| formula | space group | system | method | remark | result | expt. |
|---|---|---|---|---|---|---|
| orthorhombic Ba2YInSe5 | Cmc21 | under biaxial strain of +1.5% in the (001) plane | r2SCAN meta-GGA | - | longest distance from Se to its first shell of neighbours 2.973 Å; strain normal to the (001) plane -1.431 % | - |
| monoclinic TaHfSi2 | P21/m | - | r2SCAN meta-GGA | - | volume 16.0 Å³ per atom | - |
| trigonal ordered In0.5Ga0.5Se | P-3m1 | under biaxial strain of +1.2% in the (0001) plane | DFT-LDA | - | energy relative to the unstrained cell 2.042 meV/atom; mean in-plane stress, positive in tension 1.157 GPa | - |
| orthorhombic FeCoNi2 | Pmma | under biaxial strain of -1.6% in the (001) plane | EAM (force field) | - | energy relative to the unstrained cell 5.529 meV/atom; mean in-plane stress, positive in tension -5.088 GPa | - |
| monoclinic Co4HfZrSi4 | C2/m | - | DFT (PBE) | - | volume 13.4 Å³ per atom | - |
| CoPtGeSi | Pm | -0.75% biaxial strain in the (001) plane | DFT (PBE) | - | density of states within about 0.2 eV of the Fermi level 0.220 states/eV per atom; energy relative to the unstrained cell 1.491 meV/atom; mean in-plane stress, positive in tension -2.186 GPa | - |
| rhombohedral YSc2InN4 | R3m | - | DFT (PBEsol) | - | hole mass (harmonic mean over directions) 0.406 m_e | - |
| LiCl | P63mc | - | PBE+D3 | - | energy relative to the rocksalt structure 21.51 meV/atom | - |
| BiSbS3 | C2 | +2% biaxial strain in the (001) plane | r²SCAN+D4 | doubtful: the k-points may have missed a band edge, or a crossing of bands | electron effective mass 0.66 electron masses | - |
| Sn3Ge3N8 | C2 | - | DFT (PBE) | - | calculated band gap 0.40 eV | - |
| monoclinic SnPtTe4 | C2/m | - | PBE+D3(BJ) | - | formation energy -0.25 eV per atom | - |
| hexagonal AgLi2CuS2 | P-6m2 | at 4 gigapascals | HSEsol | - | calculated band gap 1.30 eV | - |
| tetragonal RuAl (ruthenium monoaluminide) | P4/mmm | at the lattice parameters of RuNi | DFT (PBEsol) | - | density of states within about 0.2 eV of the Fermi level 0.933 states/eV per atom; mean Fermi velocity 5.365 10⁵ m/s | - |
| PbBi2Se4 | - | sheet | WC | - | electron effective mass 0.11 electron masses | - |
| orthorhombic VS (vanadium(II) sulfide) | Cmcm | at the lattice parameters of VSe | DFT (PBEsol) | - | magnetic moment 0.00 μB per atom | - |
| SiO2 | C2/c | -3% uniaxial strain along [010] | PBEsol+D3(BJ) | doubtful | hole mass (harmonic mean over directions) 2.866 m_e | - |
| rhombohedral SnBiSbSe4 | R3m | [0001] axis strained uniaxially by +1% | r2SCAN meta-GGA | - | mean transverse strain -0.306 % | - |
| Heusler MnCo2Sb | Fm-3m | - | SevenNet-0 (machine-learned potential) | - | volume 13.6 Å³ per atom | - |
| TaFe2 | Fd-3m | - | MACE-MPA-0 (machine-learned potential) | - | shear modulus (Hill average) 61.42 GPa; Young's modulus (Hill average) 167.0 GPa; elastic constant C11 261.8 GPa; elastic constant C12 165.4 GPa; elastic constant C44 72.27 GPa; Poisson's ratio (Hill average) 0.359 | TaFe2 (P63/mmc): Young's modulus 282 GPa (nanoindentation) |
| rhombohedral InCu3O2 | R-3m | - | DFT (PBEsol) | - | lattice constant a 5.704 Å; density 6.081 g/cm³; mean distance to the nearest neighbour 1.947 Å | - |
| tetragonal GaZn2 | I4/mmm | at the lattice parameters of GaAl2 | DFT (PBE) | - | density of states within about 0.2 eV of the Fermi level 0.318 states/eV per atom | - |
| orthorhombic CaNb2O6 (calcium metaniobate) | Pbcn | +1.5% biaxial strain in (001), no Poisson relaxation | DFT-LDA | doubtful | electron effective mass 8.49 electron masses | - |
| CsCl-type CsAu | Pm-3m | - | PBE+SOC | - | calculated band gap 1.12 eV | optical gap 2.6 eV (CsCl type, 298 K) |
| brownmillerite-type Sr2In2O5 | - | ε = +1.6% along [100], all other strain components zero | DFT (PBEsol) | doubtful | hole mass (harmonic mean over directions) 0.741 m_e | - |